zincblende SiSn | WC | calculated band gap 0.46 eV
aluminum antimonide (AlSb) [R-3m, no. 166], under an applied pressure of 4 GPa | r2SCAN meta-GGA (remark: without LO-TO splitting) | highest phonon wavenumber at q = 0 (without LO–TO splitting) 206 cm^-1; vs measured: AlSb (F-43m) at ambient pressure: highest zone-centre phonon 319 cm⁻¹ (infrared reststrahlen reflectivity)
HfMoGe2 [Immm] | revPBE | near-Fermi-level density of states (DOS, window half-width ≈ 0.4 eV) 0.532 states/eV per atom
SnCSi6 [P-42m, no. 111] | DFT (PBE) | lattice parameter a 5.378 Å | unit-cell edge length c 5.254 Å | ρ 3.270 g/cm³ | mean nearest-neighbour distance 2.175 Å | shortest Si–neighbor distance in the first coordination shell 2.027 Å | longest Si–X distance (X = first-shell neighbor) 2.377 Å
HgZnSe2 [R3m] | r2SCAN+D3(BJ) | volume per atom 25.6 Å³/atom
yttrium(III) oxide (Y2O3) [R-3c, no. 167], ε_biax = -1.6% in the (11-20) plane | WC | volume per atom 14.1 Å³/atom; vs measured: unstrained Y2O3 (Ia-3): volume 15.07 Å³/atom (298 K, diffraction)
antimony(III) sulfide (Sb2S3), atomically thin sheet, ΔL/L0 = +2% along the in-plane direction orthogonal to a shortest lattice vector, other dimensions clamped | DFT (PBEsol) | mean nearest-neighbour distance 2.499 Å | height difference Δz between the highest and lowest atoms 4.856 Å | shortest Sb–neighbor distance in the first coordination shell 2.426 Å | longest Sb–X distance (X = first-shell neighbor) 2.887 Å
In2Ga2P3Sb [Amm2, no. 38], ε_biax = +3% in the (010) plane | DFT (PBEsol) | longest P–X distance (X = first-shell neighbor) 2.641 Å | strain perpendicular to the (010) plane -1.711 %
Ti3Fe3C [Fd-3m, no. 227] | DFT (PBE) | net spin moment 0.48 Bohr magnetons per atom
TaNbMoP3 [Amm2, no. 38], [100] axis strained uniaxially by -2% | PET-MAD-S 1.6 (machine-learned potential) | elastic strain energy 5.629 meV per atom | uniaxial stress (+ tensile, − compressive) -5.821 GPa
InAl3B2N6 [P3m1, no. 156] | PET-MAD-S 1.6 (machine-learned potential) (remark: without LO-TO splitting) | highest phonon wavenumber at q = 0 (without LO–TO splitting) 1188 cm^-1
ScInGa2O6 [R3] | DFT (PBEsol) | lattice parameter a 5.186 Å | unit-cell edge length c 14.01 Å | ρ 6.036 g/cm³ | mean nearest-neighbour distance 1.976 Å | shortest Sc–neighbor distance in the first coordination shell 2.043 Å | longest Sc–X distance (X = first-shell neighbor) 2.189 Å
FePt2Cu [Pmmm], -2% uniaxial strain along [010] | DFT (PBEsol) | volume per atom 13.4 Å³/atom
Co10NiCu [P3m1, no. 156] | DFT (PBE) | formation energy 0.02 eV atom⁻¹
Rb2SrV2O7 [I4/mmm, no. 139] | PBE+U | formation energy -2.46 eV atom⁻¹
Ga2YB3As6 [P3m1, no. 156], at the lattice parameters of Ga2InB3As6 | PBE+D2 | near-Fermi-level density of states (DOS, window half-width ≈ 0.4 eV) 0.503 states/eV per atom